First-principles data

Within PBE+rVV10L, a 2D sheet of NbTaSeSTe2 (remark: doubtful: it includes the strain energy of another functional's geometry) is found to have an enthalpy of mixing from the two-dimensional end members TaNbSe2Te2 and TaNbS2Te2 of the same structure type of -1.293 meV atom⁻¹.

Within DFT-PBE, Cr2Mo2CN3 (space group P3m1) is found to have a formation energy per atom of -0.36 eV atom⁻¹.

When the (11-20) surface of ZnO (P63mc) is measured, the electron affinity is 4.38 eV ((11-20) face). The (11-20) face of ZnO (8.2 Å thin film) was studied in HSE06@PBE, where its EA equals 4.63 eV.

GaIn3PAs3 (space group Pmm2) was studied in DFT-PBEsol, where its average volume per atom equals 26.1 A^3/atom.

In the lab, bulk SiP2 (Pbam) shows an optical gap of 1.89 eV (300 K, optical absorption). A 2D sheet of orthorhombic SiP2 (space group Pbam) (1L) was studied in GLLB-SC, where its calculated direct gap Eg,dir equals 2.479 eV.

Within DFT-PBEsol, a neutral native hydrogen interstitial in NaH (space group I4/mmm) (+0.5% biaxial strain in the (001) plane, 32-atom supercell) is found to have a total spin moment ms of the cell of 1 Bohr magnetons and a highest spin magnetic moment among all atomic sites of 0.061 Bohr magnetons.

Experimentally, AlN (P63mc) has an electron affinity of 1.9 eV. The (110) surface of AlN (space group F-43m) (4.7 Å film) was studied in r2SCAN+D3(BJ), where its EA equals 3.30 eV.

A neutral tellurium antisite on the selenium site in Hg3Cd3Se2STe3 (space group Cm) (36 atoms per supercell) was studied in DFT-PBEsol, where its mean outward displacement of first-shell atoms from the defect site equals 0.122 angstrom and its largest displacement magnitude among host-lattice atoms equals 0.187 angstrom.